Simulation summary

In experiments on LiGaSi (F-43m), the volume is 18.83 Å³/atom (diffraction). At the r2SCAN meta-GGA level, LiGaSi [#216] shows a volume of 16 Å³/atom.
At the r2SCAN meta-GGA level, PbGa3O6 [R-3] shows a volume of 12 Å³/atom.
According to r2SCAN meta-GGA, Ti4Ga5Al [P4/m] has a volume of 15 Å³/atom.
In the lab, Y2Mo4O15 (P21/c) shows a volume of 15.79 Å³/atom (293 K, diffraction). At the r2SCAN+U level, Y₂Mo₄O₁₅ [#2] (spin-unpolarized) shows a volume of 15 Å³/atom.
At the r2SCAN meta-GGA level, Pd4Cu3 [C2/m] shows a volume of 14 Å³/atom.
At the r2SCAN meta-GGA level, Zr3Tc2Zn [P-3m1] shows a volume of 18 Å³/atom.
According to r2SCAN meta-GGA, Ho₃Tm₂S₆ [#12] has a volume of 22 Å³/atom.
Experimentally, Sr3CaIr2O9 (P21/c) has a volume of 13.20 Å³/atom (300 K, diffraction). According to r2SCAN meta-GGA, Sr₃CaIr₂O₉ [#164] has a volume of 13 Å³/atom.
At the r2SCAN+rVV10 level, CaMg₂N₂ [#164] shows a volume of 13 Å³/atom.
At the r2SCAN meta-GGA level, MgSi₁₆O₃₂ [#10] shows a volume of 17 Å³/atom.
At the r2SCAN meta-GGA level, Ca₅Al₂ [#166] shows a volume of 32 Å³/atom.
According to r2SCAN+rVV10, ZrCu3Si2 [C2/m] has a volume of 14 Å³/atom.
Experimentally, MgV2O6 (C2/m) has a volume of 11.28 Å³/atom (diffraction). According to r2SCAN+U, MgV2O6 [P-1] has a volume of 11 Å³/atom.
At the r2SCAN+U level, Sm₂NiCoO₆ [#14] shows a volume of 11 Å³/atom.
At the r2SCAN meta-GGA level, LiNiO2 [C2/m] shows a volume of 8 Å³/atom.
At the r2SCAN meta-GGA level, La₄P₃Br [#65] shows a volume of 28 Å³/atom.
At the r2SCAN+U level, Ra₂Mn(OH)₆ [#14] shows a volume of 12 Å³/atom.
At the r2SCAN meta-GGA level, Mo3Al2Si4 [C2] shows a volume of 14 Å³/atom.
At the r2SCAN meta-GGA level, NbVSi4 [P2] shows a volume of 14 Å³/atom.
According to r2SCAN meta-GGA, LiMgCd [Cmcm] has a volume of 19 Å³/atom.
According to r2SCAN meta-GGA, HfTa₃N₄ [#221] has a volume of 11 Å³/atom.
According to r2SCAN+rVV10, BaPd₂Sn [#59] has a volume of 25 Å³/atom.
At the r2SCAN+rVV10 level, TlNbCl₆ [#15] shows a volume of 26 Å³/atom.
According to r2SCAN meta-GGA, CdI2-type YbI₂ has a volume of 42 Å³/atom.
At the r2SCAN meta-GGA level, Cd₃ZnS₄ [#215] shows a volume of 24 Å³/atom.
At the r2SCAN+rVV10 level, Sc2Ti2O7 [Fd-3m] shows a volume of 11 Å³/atom.
At the r2SCAN meta-GGA level, Pd₅ZnAs [#123] shows a volume of 15 Å³/atom.
At the r2SCANh level, HfTiO₄ [#18] shows a volume of 11 Å³/atom.
In experiments on NiGe (Pnma), the volume is 13.40 Å³/atom (diffraction). At the r2SCAN meta-GGA level, orthorhombic NiGe [#62] shows a volume of 13 Å³/atom.
According to DFT (PBEsol), Co₇Ni₃ [#38] has a volume of 10 Å³/atom.
At the r2SCAN+U+rVV10 level, SnTe5 [P2/m] shows a volume of 32 Å³/atom.
At the r2SCAN meta-GGA level, Mg₂SnGeP₄ [#82] shows a volume of 24 Å³/atom.